Computed values

According to r2SCAN+U, CrO$_3$V (space group R32, #155) has an atomic volume of 10 Å³/atom.
At the r²SCAN level, NiSb$_4$Sr$_3$Zn$_2$ (space group Cm, #8) shows an atomic volume of 27 Å³/atom.
According to r2SCAN+rVV10, Co$_3$S$_5$Ti (space group P$\bar{3}$m1, #164) has an atomic volume of 15 Å³/atom.
At the r²SCAN level, Zn3MnVN4 (space group P2) shows an atomic volume of 11 Å³/atom.
According to r2SCAN+U, Mo2Si2O7 (space group P21/c) has an atomic volume of 12 Å³/atom.
According to GGA-PBEsol, Ga$_2$La$_3$O$_{24}$Sr$_5$V$_6$ (space group Cm, #8) has an atomic volume of 11 Å³/atom.
According to r²SCAN, Fe$_5$GaMn$_2$N$_8$ (space group I$\bar{4}$m2, #119) has an atomic volume of 11 Å³/atom.
According to r²SCAN, CuHf$_2$O$_5$ (space group P2$_1$/c, #14) has an atomic volume of 11 Å³/atom.
According to r²SCAN, P$_2$Se$_{12}$Sr$_4$Y$_2$ (space group P$\bar{1}$, #2) has an atomic volume of 28 Å³/atom.
At the r2SCAN+U+rVV10 level, MnO$_6$SnV (space group P2$_1$, #4) shows an atomic volume of 11 Å³/atom.
According to r²SCAN, Cu$_2$O$_4$RuZn (space group C2/c, #15) has an atomic volume of 11 Å³/atom.
According to r2SCAN+rVV10, Fe2SeS2 (space group C2/c) has an atomic volume of 19 Å³/atom.
According to r2SCAN+U, F$_6$ScV (space group Fm$\bar{3}$m, #225) has an atomic volume of 15 Å³/atom.
According to r2SCAN+rVV10, BiSe$_6$Si$_2$ (space group C2, #5) has an atomic volume of 29 Å³/atom.
At the r²SCAN level, GaN$_2$Ti (space group P6$_3$/mmc, #194) shows an atomic volume of 12 Å³/atom.
According to r²SCAN, Ag$_2$HfMgO$_4$ (space group C2/m, #12) has an atomic volume of 14 Å³/atom.
At the r²SCAN level, BaSe$_5$Ti$_2$ (space group P$\bar{3}$m1, #164) shows an atomic volume of 25 Å³/atom.
Experiment gives AlPO4 (P3121) a volume of 12.86 Å³/atom (diffraction). At the r²SCAN level, aluminum phosphate-34 (space group R$\bar{3}$, #148) shows an atomic volume of 23 Å³/atom.
According to r²SCAN, HfMo4C5 (space group P63/mmc) has an atomic volume of 11 Å³/atom.
According to r²SCAN, AlNbO$_6$Pt (space group P312, #149) has an atomic volume of 10 Å³/atom.
At the r2SCAN+rVV10 level, SnWSe5 (space group P1) shows an atomic volume of 27 Å³/atom.
According to r2SCAN+U, gallium molybdate (space group Pbcn, #60) (treated as non-magnetic) has an atomic volume of 16 Å³/atom.
At the r²SCAN level, Fe$_3$Pd$_3$Pt$_2$ (space group C222, #21) shows an atomic volume of 14 Å³/atom.
According to r2SCAN+rVV10, CrHo$_2$O$_2$S$_4$ (space group Immm, #71) has an atomic volume of 19 Å³/atom.
At the r2SCAN+rVV10 level, CaScTe$_2$ (space group P6$_3$/mmc, #194) shows an atomic volume of 28 Å³/atom.
At the HSE level, ordered Hf$_{0.5}$Zr$_{0.5}$O$_2$ (space group Cmmm, #65) shows an atomic volume of 13 Å³/atom.
At the r²SCAN level, Mn3CoIr24 (space group R-3m) shows an atomic volume of 14 Å³/atom.
Experimentally, Mg2GeO4 (Fd-3m) has a volume of 10.01 Å³/atom (diffraction). According to r²SCAN, spinel magnesium orthogermanate has an atomic volume of 10 Å³/atom.
According to rev-vdW-DF2, K$_3$Se$_5$Ta (space group P2$_1$, #4) has an atomic volume of 28 Å³/atom.
According to HSEsol, Cl$_6$Cs$_2$CuIn (space group I4/mmm, #139) has an atomic volume of 27 Å³/atom.
According to B3LYP, N$_3$TaTh (space group Pnma, #62) has an atomic volume of 17 Å³/atom.
According to r²SCAN, O$_2$ScSr (space group Pmn2$_1$, #31) has an atomic volume of 18 Å³/atom.